formula & symmetry & measured & method & result \\
\hline
ZnEu & P4/mmm & ZnEu (Pm-3m): volume = 27.61 Å³/atom (diffraction) & HSE06 hybrid DFT & volume 28.3 Å³ per atom \\
AlRh$_{2}$Mo & I4/mmm & - & GGA-PBEsol & elastic stiffness c12 216.5 GPa; elastic stiffness c13 218.0 GPa; elastic stiffness c33 337.0 GPa; elastic stiffness c44 94.43 GPa; largest atomic spin magnetic moment 0.139 μB; ħω_p (directional average) 4.457 eV \\